DFT results

compound & space group & case & experimental value & functional & cell volume per atom [Å³/atom] \\
\hline
gamma-Cu$_3$Sn & - & - & Cu3Sn (Cmcm): volume = 14.28 Å³/atom (293 K, diffraction) & r2SCAN & 14.1 \\
zirconium titanium oxide (ZrTi$_3$O$_8$) & C222 & - & - & LDA & 11.8 \\
calcium zinc nitride (Ca$_2$ZnN$_2$) & I4/mmm & under an applied pressure of 4 GPa & Ca2ZnN2 (I4/mmm) at ambient pressure: volume = 16.26 Å³/atom (diffraction) & PET-OMAD-S (machine-learned potential) & 14.9 \\
zinc-blende ZnS & F$\bar{4}$3m & (001) biaxial strain, ε = -2% & unstrained ZnS (F-43m): volume = 20.51 Å³/atom (diffraction) & PBEsol & 18.8 \\